Q: What does PBEsol give for ZnGeN$_2$ [R-3m] (-2.4% biaxial strain in the (0001) plane)?
A: The elastic stiffness constant C$_{33}$ is 476.8 GPa, the elastic stiffness constant C$_{44}$ is 62.81 GPa, the strain energy per atom is 20.35 meV per atom, the ⟨σ$_∥$⟩ (tension positive) is -14.19 GPa, the Poisson's ratio ν$_H$ in the Hill approximation is 0.299 and the polycrystalline P-wave velocity is 7.415 km/s.

Q: What does PBEsol give for Be [P6$_3$/mmc]?
A: The elastic stiffness constant C$_{33}$ is 382.6 GPa, the elastic stiffness constant C$_{44}$ is 168.2 GPa, the Poisson's ratio ν$_H$ in the Hill approximation is 0.055, the polycrystalline P-wave velocity is 13.23 km/s, the transverse sound velocity v$_t$ of the polycrystalline aggregate is 9.076 km/s and the elastic Debye temperature θ$_D$ is 1480 K.
Experimentally, it has a C33 of 336.4 GPa (hcp, single crystal, 298 K), a C44 of 162.5 GPa (hcp, single crystal), a Poisson's ratio of 0.033 (single crystal, Hill average of measured single-crystal constants), a longitudinal speed of sound of 12.719 km/s, a transverse speed of sound of 8.88 km/s (polycrystal, 295 K) and a Debye temperature of 1440 K (calorimetric, low-temperature limit).

Task: estimate the r²SCAN result for Ti2InGe [P63/mmc].
Answer: elastic stiffness constant C$_{33}$ 148.1 GPa, elastic stiffness constant C$_{44}$ 78.71 GPa, Poisson's ratio ν$_H$ in the Hill approximation 0.277, polycrystalline P-wave velocity 5.085 km/s, transverse sound velocity v$_t$ of the polycrystalline aggregate 2.825 km/s and elastic Debye temperature θ$_D$ 348.6 K

Task: estimate the PBEsol result for GaBAs$_2$ [P-4m2].
Answer: elastic stiffness constant C$_{33}$ 181.4 GPa, elastic stiffness constant C$_{44}$ 80.04 GPa, Poisson's ratio ν$_H$ in the Hill approximation 0.220, empirically estimated Vickers hardness 10.13 GPa, polycrystalline P-wave velocity 5.898 km/s and transverse sound velocity v$_t$ of the polycrystalline aggregate 3.536 km/s

Q: What does PBEsol give for Sc2AlN3 [I4/mmm] (+4.5% uniaxial strain along [001])?
A: The elastic stiffness constant C$_{33}$ is 244.9 GPa, the elastic stiffness constant C$_{44}$ is 171.2 GPa, the strain energy per atom is 18.41 meV per atom, the uniaxial tensile stress (negative in compression) is 11.94 GPa, the Poisson's ratio ν$_H$ in the Hill approximation is 0.177 and the polycrystalline P-wave velocity is 9.765 km/s.

Task: estimate the PBEsol result for OsO2 [P42/mnm] (at 5 GPa).
Answer: elastic stiffness constant C$_{33}$ 732.9 GPa, elastic stiffness constant C$_{44}$ 101.4 GPa and Poisson's ratio ν$_H$ in the Hill approximation 0.382

Q: What does PBEsol give for wurtzite GaN [P63mc] (at 9 GPa)?
A: The elastic stiffness constant C$_{33}$ is 429.6 GPa, the elastic stiffness constant C$_{44}$ is 90.72 GPa, the Poisson's ratio ν$_H$ in the Hill approximation is 0.297, the polycrystalline P-wave velocity is 7.630 km/s, the transverse sound velocity v$_t$ of the polycrystalline aggregate is 4.101 km/s and the elastic Debye temperature θ$_D$ is 614.9 K.
As measured, GaN (P63mc) at ambient pressure has a C44 of 105 GPa (single crystal, 300 K), a Poisson's ratio of 0.18 (single crystal, 298 K), a longitudinal speed of sound of 7.799 km/s (single crystal, average of measured single-crystal elastic constants), a transverse speed of sound of 4.44 km/s (from the single-crystal elastic constants) and a Debye temperature of 600 K (298 K). As measured, GaN (wurtzite, P63mc) at ambient pressure has a C33 of 398 GPa.